Calculated properties

film of hexagonal NbAu$_{2}$ (10$\bar{1}$0) on cubic copper(I) iodide (110) / r²SCAN+rVV10 (remark: this method failed a lab check: work of separation) / W$_{sep}$: 1.86 J/m^2
PbFI/MoSi$_{2}$N$_{4}$ bilayer / r²SCAN+rVV10 with HSE06 band edges (remark: this method failed a lab check: barrier for holes) / valence band offset of MoSi$_{2}$N$_{4}$ with respect to PbFI: 0.956 eV
film of orthorhombic lead chloride (100) on B3 beryllium telluride (100) / r²SCAN+rVV10 / W$_{sep}$: 0.744 J/m^2 / minimum distance across the interface d$_{min}$: 1.95 Å / dipole potential step across the interface: -0.720 eV
cubic potassium magnesium fluoride (100)/tetragonal strontium disulfide (100) interface, fit 2 / r²SCAN+rVV10 with HSE06 band edges / valence band offset of KMgF$_{3}$ with respect to SrS$_{2}$: -5.86 eV / conduction band offset of KMgF$_{3}$ with respect to SrS$_{2}$: 1.56 eV
amorphous Al$_{0.7}$P$_{0.3}$O$_{1.8}$/gallium nitride gate stack / r2SCAN (remark: a learned potential made the glass) / gate dielectric density: 2.42 g/cm3 / optical permittivity of the dielectric: 2.25
Fm-3m RbCl(110) on Ia-3 La2O3(110) / r²SCAN+rVV10 with HSE06 band edges / valence band offset of RbCl with respect to La$_{2}$O$_{3}$: -1.57 eV / conduction band offset of RbCl with respect to La$_{2}$O$_{3}$: -0.189 eV
film of cubic barium selenide (100) on cubic zinc telluride (110) / r²SCAN+rVV10 / W$_{sep}$: 0.296 J/m^2 / minimum distance across the interface d$_{min}$: 2.47 Å / dipole potential step across the interface: -1.31 eV
HfTiReAl (F-43m) / r2SCAN / mean atomic volume: 16.8 Å3/atom
two-layer Ta$_{2}$PtSe$_{6}$ / r²SCAN+rVV10 (remark: this method failed a lab check: work of separation) / work of separation W$_{sep}$: 0.344 J/m^2
film of hexagonal magnesium (0001) on tetragonal iron platinum (101) / r²SCAN+rVV10 / W$_{sep}$: 2.70 J/m^2 / minimum distance across the interface d$_{min}$: 2.54 Å / work function difference (Mg minus FePt): -0.955 eV
P63/mmc Re(10-11) on Fm-3m Cu(110), fit 3 / r²SCAN+rVV10 / W$_{sep}$: 3.95 J/m^2 / minimum distance across the interface d$_{min}$: 2.40 Å / work function difference (Re minus Cu): 0.602 eV
film of tetragonal cadmium tin phosphide (110) on tetragonal AlInAs$_{2}$ (100) [zincblende (110)] / r²SCAN+rVV10 / W$_{sep}$: 1.75 J/m^2 / minimum distance across the interface d$_{min}$: 2.35 Å / dipole potential step across the interface: -0.0422 eV
C2/m NbAs2(10-1) on C2/c Y2SiO5(20-1) / r²SCAN+rVV10 with HSE06 band edges (remark: this method failed a lab check: a barrier's change between two metals on one substrate) / n-type Schottky barrier height: 3.43 eV / p-type Schottky barrier height: 3.13 eV
cubic calcium selenide (100)/rhombohedral RbLuSe$_{2}$ (0001) interface / r²SCAN+rVV10 with HSE06 band edges / valence band offset of CaSe with respect to RbLuSe$_{2}$: -2.73 eV / conduction band offset of CaSe with respect to RbLuSe$_{2}$: -2.54 eV
Er2 Ir15 Ta3(115) (P4/mmm) / r2SCAN / work function Φ: 4.74 eV
film of cubic lithium sulfide (111) on cubic magnesium stannide (111) / r²SCAN+rVV10 / W$_{sep}$: 0.431 J/m^2 / minimum distance across the interface d$_{min}$: 2.78 Å / dipole potential step across the interface: -1.29 eV
B4 Mo1 Ti1 (P6/mmm) / r2SCAN / magnetization M: 0.00 μB per atom
film of cubic potassium chloride (100) on cubic indium antimonide (110) / r²SCAN+rVV10 / W$_{sep}$: 0.193 J/m^2 / minimum distance across the interface d$_{min}$: 2.91 Å / dipole potential step across the interface: -1.18 eV
film of orthorhombic platinum silicide (100) on cubic scandium arsenide (100) / r²SCAN+rVV10 / W$_{sep}$: 1.40 J/m^2 / minimum distance across the interface d$_{min}$: 2.30 Å / work function difference (PtSi minus ScAs): 0.758 eV
Cu(O) alloy at 550 K / r2SCAN / Gibbs energy of GB segregation: -0.853 eV / lowest site segregation energy ΔE$_{seg}$: -1.21 eV / excess volume per solute atom: 11.5 Å³
Fm-3m CdF2(110) on Fm-3m BaTe(100) / r²SCAN+rVV10 with HSE06 band edges / valence band offset of CdF$_{2}$ with respect to BaTe: -4.36 eV / conduction band offset of CdF$_{2}$ with respect to BaTe: -1.18 eV
cubic sodium chloride (100)/anosovite-type tantalum(V) nitride (001) interface / r²SCAN+rVV10 with HSE06 band edges / valence band offset of NaCl with respect to Ta$_{3}$N$_{5}$: -2.51 eV / conduction band offset of NaCl with respect to Ta$_{3}$N$_{5}$: 1.94 eV
rhombohedral lanthanum aluminate / r2SCAN / mean atomic volume: 10.9 Å3/atom [experimental value: volume 11.05 Å³/atom (diffraction)]
film of hexagonal niobium gallium carbide (0001) on cubic zirconia (111) / r²SCAN+rVV10 / minimum distance across the interface d$_{min}$: 2.17 Å / dipole potential step across the interface: 0.881 eV